r²SCAN0 run on ZrTi3O8 (P2/m) finished: computed widest gap near the Fermi level = 4.559 eV, computed gap between filled and empty levels = 4.559 eV
GFN1-xTB (tight binding) run on WMoS4 (P-6m2, No. 187), point defect Al_W, under +1.6% of biaxial strain in the (0001) plane, 1 in 4 finished: computed widest gap near the Fermi level = 0.434 eV, computed gap between filled and empty levels = 0.000 eV [experiment: undoped WMoS4 (alloy, P63/mmc): band gap 1.4 eV (photoluminescence at ambient conditions)]
GGA-PBEsol run on CdS (Imm2, No. 44), under +0.75% of biaxial strain in the (110) plane finished: computed widest gap near the Fermi level = 0.920 eV, computed gap between filled and empty levels = 0.920 eV [experiment: unstrained CdS (wurtzite, zincblende): band gap 2.42 eV (300 K, direct)]
HSE06@PBE run on Zn2MgSe3 (P3m1, No. 156) finished: computed widest gap near the Fermi level = 2.520 eV, computed gap between filled and empty levels = 2.520 eV
PBE0 run on MoO3-II (P21/m) finished: computed widest gap near the Fermi level = 4.038 eV, computed gap between filled and empty levels = 4.038 eV [experiment: MoO3 (orthorhombic alpha-MoO3, Pnma): band gap 3.2 eV]
GGA-PBE run on GeSi2N4 (P21/m, No. 11), neutral point defect V_Si (site 1 of 2), 28-atom cell finished: computed widest gap near the Fermi level = 2.672 eV, computed gap between filled and empty levels = 0.000 eV
mBJ run on Ga6P5As (P3m1, No. 156), neutral point defect O_i, 36-atom cell finished: computed widest gap near the Fermi level = 1.718 eV, computed gap between filled and empty levels = 1.718 eV
HSE06@PBE run on GaAlN2 (Cm, No. 8), under -1% of biaxial strain in the (11-20) plane finished: computed widest gap near the Fermi level = 4.311 eV, computed gap between filled and empty levels = 4.311 eV
HSE06@PBE run on HfZrGeSnO8 (I-4, No. 82) finished: computed widest gap near the Fermi level = 5.302 eV, computed gap between filled and empty levels = 5.302 eV
HSE run on 2H-WSe2, under +4.5% of biaxial strain in the (0001) plane finished: computed widest gap near the Fermi level = 1.037 eV, computed gap between filled and empty levels = 1.037 eV [experiment: unstrained WSe2 (2H, P63/mmc): band gap 1.2 eV]
B3LYP run on Ge3Si3N8 (Pm, No. 6) finished: computed widest gap near the Fermi level = 5.324 eV, computed gap between filled and empty levels = 5.324 eV
GGA-PBE run on SnSi4C5 (P3m1, No. 156), neutral point defect Cu_i, 30-atom cell finished: computed widest gap near the Fermi level = 0.590 eV, computed gap between filled and empty levels = 0.000 eV
PBE+D3(BJ) run on Si2C3 (I-4m2, No. 119) finished: computed widest gap near the Fermi level = 1.393 eV, computed gap between filled and empty levels = 1.393 eV
HSE run on Al4InP3As2 (R3m, No. 160), neutral point defect Al_P (next to 3 Al and 1 In), 40-atom cell (remark: doubtful) finished: computed widest gap near the Fermi level = 0.463 eV, net spin moment of the cell = 0.500 μB, largest spin moment on one atom = 0.053 μB
HSE06@PBE run on 2H-MoS2 (P63/mmc) finished: computed widest gap near the Fermi level = 1.304 eV, computed gap between filled and empty levels = 1.304 eV
rVV10 run on CrO3 (Ama2), neutral O vacancy (site 3 of 3), 32-atom cell finished: computed widest gap near the Fermi level = 1.061 eV, computed gap between filled and empty levels = 0.000 eV [experiment: undoped CrO3 (Ama2): band gap 2.0 eV]